| crystal | symmetry | system | method | remark | result | experiment |
|---|---|---|---|---|---|---|
| 3C-SiC | F-43m | - | r²SCAN | - | calculated bandgap energy 1.71 eV | band gap 2.3 eV (β, sphalerite, 298 K) |
| pyrite-type MnSe2 | - | - | BEEF-vdW | - | spin moment per Mn atom 4.24 μB | ordered moment 5 μB (pyrite, for Mn) |
| zircon-type YVO4 | - | - | r²SCAN+rVV10 | without LO-TO splitting | top zone-centre optical mode 920 1/cm | highest zone-centre phonon 891 cm⁻¹ (powder, FT-Raman) |
| chalcopyrite CdSnAs2 | - | - | vdW-DF2 | - | E_f -0.13 eV/atom | formation enthalpy -60.7 kJ/mol |
| GdRh2Si2 | #139 | - | r²SCAN | - | spin moment per Gd atom 7.14 μB | - |
| C14 HfAl2 | - | - | B3LYP | - | lattice constant a 5.263 Å; cell length c 8.740 Å | a = 5.25, c = 8.68 Å |
| antifluorite Li2O | - | r²SCAN-relaxed geometry | RPA | - | cohesion energy 3.82 eV/atom | cohesive energy 279.5 kcal/mol (atomization energy per formula unit) |
| BiMnO3 | C2/c | - | vdW-DF-cx | - | net spin moment 0.80 Bohr magnetons per atom | net moment 0.78 μB/atom (at 5 K) |